Simulation summary

trigonal Sn2IF3 [P-3m1, trigonal] / HSE / net magnetic moment 0.00 μB per atom
orthorhombic NaLiWO4 [Imma, orthorhombic] / GGA-PBE / net magnetic moment 0.00 μB per atom
hexagonal KSnAs [P63mc, hexagonal] / r²SCAN+rVV10 / density 4.16 g/cm³ / energy above competing phases -36 meV/atom / cohesive energy 2.99 eV/atom
Eu2BrF3 [P-3m1] / r²SCAN+rVV10 / density 6.83 g/cm³ / energy above competing phases 41 meV/atom / cohesive energy 5.19 eV/atom
cubic ScZr3 [Pm-3m, cubic] / GGA-PBE / net magnetic moment 0.00 μB per atom
ZrPdP [Pnma] / r²SCAN / bulk modulus 176 GPa
TiNi [P31m] / r²SCAN / formation energy -0.37 eV per atom [measured: TiNi (Pm-3m): formation enthalpy -62.19 kJ/mol (solution calorimetry in liquid Al)]
Ta8CoTe [C2/m] / r²SCAN+rVV10 / net magnetic moment 0.00 μB per atom
cubic SrZrF6 (strontium hexafluorozirconate) [Fm-3m, cubic] / r²SCAN / formation energy -4.11 eV per atom
tetragonal Mg3PN [I4/mcm, tetragonal] / r²SCAN+rVV10 / volume 14.2 Å³ per atom
tetragonal SrCrF4 [I4/mcm, tetragonal] / r²SCAN+U+rVV10 / formation energy -3.50 eV per atom
monoclinic Ga2AlTe3 [C2/m, monoclinic] / r²SCAN+rVV10 / volume 30.9 Å³ per atom